HSE06@PBE predicts that orthorhombic Mg₃SeTe₂ in Imm2, #44 (+2.25% isotropic strain within the (010) plane) has a calculated E_gap of 2.9 eV. Measurements on Zn13Co (C2/m) find a volume of 14.32 Å³/atom (diffraction). SevenNet-l3i5 (machine-learned potential) predicts that gamma2-Zn₁₃Co has a V/N of 15 A^3/atom. GGA-PBEsol gives a sheet of GeSe (+3% biaxial strain in its plane) an IP of 4.8 eV. GGA-PBE gives monoclinic Cd₂PdPt in C2/m, #12 a DOS near EF (about ±0.2 eV) of 0.469 states/eV per atom and a Fermi-surface average of vF of 6.401 10⁵ m/s. GGA-PBE predicts that rock-salt VC in Fm-3m (at 12 GPa) (remark: without LO-TO splitting) has a highest optical phonon frequency at Γ of 581 1/cm. GGA-PBEsol predicts that monoclinic AlLa₃O₆ in Cm, #8 has a CBM effective mass of 0.66 m₀. HSE06@PBE gives rhombohedral SnMg₂GeO₆ in R3, #146 ([0001]–[11-20] shear strain: +0.75%) a calculated E_gap of 4.6 eV. Measurements on ZnMnTe2 (alloy, F-43m) find an optical gap of 2.0 eV (UV-vis-NIR absorption edge). GGA-PBEsol predicts that ZnMnTe2 in Cm has a calculated E_gap of 0.8 eV. GGA-PBEsol gives cubic ZnAc₂Ge in Fm-3m, #225 (using the Ac₂ZnSn cell parameters) a C44 of 19.04 GPa, a ν (Hill average) of 0.287, a longitudinal sound speed in the polycrystalline material of 2.705 km/s, a transverse sound velocity vt of the polycrystalline aggregate of 1.478 km/s and a ΘD (elastic) of 156.6 K. GGA-PBEsol predicts that tetragonal Y₂Sc₃N₅ in I4/mmm, #139 (using the Sc₃In₂N₅ cell parameters) has a DOS near EF (about ±0.2 eV) of 0.032 states/eV per atom. optB86b-vdW gives monoclinic Bi₂Sb₂P₃I₃ in Cm, #8 (+1% isotropic strain within the (001) plane) a calculated E_gap of 0.0 eV. GGA-PBE predicts that rhombohedral AgGdS₂ in R3m, #160 (-1.2% isotropic strain within the (0001) plane) has a highest spin magnetic moment among all atomic sites of 6.778 μB, an E_strain of 1.883 meV atom⁻¹ and a mean in-plane stress σ∥ (positive = tensile) of -0.913 GPa. MACE-MPA-0 (machine-learned potential) predicts that Pb3Ti2SnO9 in Cm (+4.5% shear strain between [001] and [010]) has an E_strain of 7.139 meV atom⁻¹ and a tangential stress of 1.623 GPa. GGA-PBEsol gives trigonal MgGe₂ZnO₄ in P3m1, #156 (using the MgCd₂ZnO₄ cell parameters) a directional harmonic mean hole mass ⟨1/mh*⟩⁻¹ of 1.453 m₀. PBE+D3(BJ) gives rhombohedral ScCl₃ in R-3, #148 a calculated minimum direct band gap of 3.825 eV. When LaAg (Pm-3m) is measured, the volume is 26.58 Å³/atom (diffraction). DFT-LDA predicts that LaAg in Pm-3m has a V/N of 26 A^3/atom. Experimentally, unstrained MnSO4 (orthorhombic, Cmcm) has an ordered moment of 4.8 μB (for Mn, 4.2 K). DFT-LDA predicts that α-MnSO₄ ((100) in-plane biaxial strain of +1.5%, no out-of-plane cell relaxation) has a directional harmonic mean hole mass ⟨1/mh*⟩⁻¹ of 1.232 m₀ and a highest spin magnetic moment among all atomic sites of 4.835 μB. GGA-PBEsol gives RuCo2NiSi8 in P2/m (-0.5% biaxial strain in the (001) plane) a V/N of 13 A^3/atom. DFT-LDA predicts that rhombohedral Al₇P₂As₅ in R3m, #160 (+0.5% isotropic strain within the (0001) plane) (remark: doubtful) has a CBM effective mass of 0.36 m₀. DFT-LDA gives monoclinic NaHS in P2₁/m, #11 ([001]–[010] shear strain: +1.8%) a calculated minimum direct band gap of 3.181 eV. HSE06@PBE gives rhombohedral GaAlN₂ in R-3m, #166 a calculated minimum direct band gap of 3.897 eV. GGA-PBE predicts that cubic Co₇Hf₄Ge₆ in Im-3m, #229 (+1.2% isotropic strain within the (110) plane) (remark: doubtful: the average over energy may be far from the value at the Fermi level itself, and can even change the other way) has a DOS near EF (about ±0.4 eV) of 0.460 states/eV per atom. MACE-MPA-0 (machine-learned potential) gives monoclinic Sn₂ZrN₄ in P2₁/m, #11 (under 5 GPa) a V/N of 16 A^3/atom. GGA-PBE gives monoclinic FeCuI₄ in Cm, #8 (-4.5% isotropic strain within the (001) plane) a DOS near EF (about ±0.2 eV) of 1.000 states/eV per atom, a spin polarization ratio near the Fermi energy of -32.67 % and a highest spin magnetic moment among all atomic sites of 3.403 μB. r2SCAN+rVV10 gives an ultrathin sheet of SnBaO₂ (using the PbSnO₂ cell parameters) (remark: doubtful) an IP of 4.8 eV. GGA-PBEsol predicts that tetragonal SnSrLi₂S₄ in I-42m, #121 (under 3 GPa) (remark: doubtful) has a CBM effective mass of 0.80 m₀. DFT-LDA predicts that La2PbTiO6 in R-3 has a directional harmonic mean hole mass ⟨1/mh*⟩⁻¹ of 0.815 m₀. PET-MAD-S 1.6 (machine-learned potential) gives trigonal AlBN₂ in P3m1, #156 (-1.5% isotropic strain within the (0001) plane) a V/N of 8 A^3/atom. GGA-PBEsol gives an ultrathin sheet of ScBiSeTe₂ an electron affinity (EA) of 4.7 eV. GGA-PBE gives trigonal CSi₅ in P3m1, #156 a formation energy of 0.3 eV atom⁻¹. WC predicts that rock salt InTe (remark: doubtful) has a Fermi-surface average of vF of 10.02 10⁵ m/s. In experiments on NaCl (Fm-3m), the volume is 22.43 Å³/atom (298 K, diffraction). GGA-PBEsol gives halite (NaCl) a V/N of 22 A^3/atom.